PBE gives Ge_Si in cesium hexafluorosilicate (Cs2SiF6) (Fm-3m) (site fraction 1/4) an energy of substitution of 3.60 eV.
PBE predicts that Ta2Co (I4/mcm) has a V/N of 15.6 Å^3/atom. In the lab, it shows a volume of 15.49 Å³/atom (diffraction).
PBEsol predicts that Cl_Te in a sheet of HfSeTe (14.3% Cl-doped) (remark: doubtful) has an E_vac − E_F of 4.66 eV.
PBE predicts that the (010) surface of tantalum pentoxide (Ta2O5) (Pmmn) (19.5 Å thin film) has an ionization energy of 5.32 eV.
LDA predicts that potassium tetrafluoromanganate(II) (K2MnF4) (I4/mmm) has a largest atomic spin magnetic moment of 4.857 μ_B. In the lab, it shows an ordered moment of 4.54 μB (K2NiF4 type, single crystal, for Mn, 4.2 K, neutron scattering).
PBEsol predicts that the (100) surface of hafnium oxide (HfO2) (Pca2_1) (7.8 Å thin film) has an ionization energy of 7.23 eV.
LDA predicts that the (10-10) surface of hexagonal-diamond Ge (P63/mmc) (10.4 Å film, hydrogen-capped) has a calculated band gap E_g of 0.61 eV.
PBEsol+D3(BJ) predicts that neutral Al_Sb in InAlSb2 (P-4m2) (32-atom supercell, referenced to the pure elements) (remark: doubtful: it includes the strain energy of another functional's geometry) has an E_form of 2.31 eV.
PBE predicts that cubic rubidium sulfide (111) (4.5 Å thin film) has an ionization energy of 2.86 eV.
PET-OMat-S (machine-learned potential) gives HfNb2VO8 (P2/m) a bulk modulus B_0 of 177 GPa.
PBE gives SiGe (11-20) (P-3m1) (4.0 Å slab, dangling bonds saturated with H) a surface formation energy with respect to the bulk and H2 molecules of 0.219 J/m^2.
r²SCAN+rVV10 predicts that a free-standing 2D crystal of GeBi2Te4 (R3m) (layer count 1) has a cleaving energy of 0.32 J/m^2.
rev-vdW-DF2 predicts that Ag_Cr in chromium silicon telluride (CrSiTe3) (R-3) (site fraction 1/6) (remark: doubtful: the moment doesn't fit the electron count, so bands are partly filled on this k-mesh) has a total spin moment m_s of the cell of 14.8 μ_B and a largest atomic spin magnetic moment of 3.037 μ_B.
MACE-MPA-0 (machine-learned potential) gives CoCuTe4 (001) (P2_1/c) (12.7 Å thin film) a surface energy of 0.28 J/m^2.
RPBE gives neutral V_Al in Ga2AlPAs2 (I-4m2) (+2% biaxial epitaxial strain on (001) (ordered-phase indexing), 30-atom simulation cell) (remark: doubtful: the moment doesn't fit the electron count, so bands are partly filled on this k-mesh) a calculated widest gap in the density of states around E_F of 0.823 eV and a calculated E_gap (HOMO-LUMO) of 0.000 eV.
optB88-vdW predicts that FePt2Ni (110) (Pmmm) (6.5 Å thin film) has an electronic density of states near the Fermi level (within about 0.2 eV) of 1.072 states/eV per atom, a near-E_F spin polarization of -55.33 % and a largest atomic spin magnetic moment of 3.166 μ_B.
LDA gives a sheet of 2H-MoTe2 (P63/mmc) (4 layers) a cleaving energy of 0.25 J/m^2.
PBE predicts that the (111) surface of diamond (carbon) (10.3 Å slab, dangling bonds saturated with H) has a CBM depth below vacuum of 0.82 eV.
r²SCAN predicts that N_C (site 4 of 4) in Si5C4Ge (Cm) (8.33% N-doped) has an a of 10.74 Å, a b lattice parameter of 3.167 Å, a cell length c of 7.992 Å, an average distance from the dopant site to its 4 nearest neighbors of 1.938 Å and a volumetric strain based on volume per atom of -0.628 %.
PET-MAD-S 1.6 (machine-learned potential) predicts that Ag2CuSn (P2_1/m) has a V/N of 17.3 Å^3/atom.
r²SCAN+D3(BJ) gives a sheet of ZrSSe (P3m1) (5 layers) an average electron effective mass of 0.49 m_0.
MACE-MPA-0 (machine-learned potential) predicts that TaWMo2 (Cmm2) has a formation energy from the elements of -0.07 eV atom⁻¹.
PBEsol predicts that a slab cut parallel to the (0001) plane of tungsten disilicide (WSi2) (thickness: approx. 9 Å) has an E_vac − E_F of 4.33 eV.
rev-vdW-DF2 predicts that 1T-FeCl2 (P-3m1) has an a of 3.472 Å, a cell length c of 5.819 Å, a volumetric mass density of 3.464 g/cm^3, an average nearest-neighbour interatomic distance of 2.449 Å and an average spacing between neighboring layers of 5.819 Å. Measurements on FeCl2 (hexagonal, R-3m) find a density of 3.16 g/cm³ (298 K).
PBE+D3 gives Cs2AgGaF6 (110) (Fm-3m) (9.5 Å thin film) an ionization energy of 6.38 eV.
PBEsol gives Li2InGa2As (P3m1) an a of 4.391 Å and a cell length c of 6.870 Å.
SCAN predicts that InGaAl2O6 (R3) (remark: doubtful: it includes the strain energy of another functional's geometry) has an E_mix (ref. GaAlO3 and InAlO3, both R3c) of 17.49 meV per atom.
PET-OMat-S (machine-learned potential) gives Pd2Cu3 (R-3m) a bulk modulus B_0 of 150 GPa.
PBE predicts that Pd_Pt in L12 PtNi3 (Pm-3m) (site fraction 1/8) has an a of 3.652 Å, an average distance from the dopant site to its 12 nearest neighbors of 2.585 Å and a volumetric strain based on volume per atom of -0.097 %.
PBEsol gives CdAlGaSe4 (C2) a V/N of 25.3 Å^3/atom.
PBE gives B2 cobalt aluminide (110) (Pm-3m) (4.0 Å thin film) a surface energy of 2.26 J/m^2.
LDA predicts that the (11-20) surface of HgCd2S2Se (P3m1) (8.5 Å film) (remark: doubtful: it includes the strain energy of another functional's geometry) has a surface energy of 0.40 J/m^2.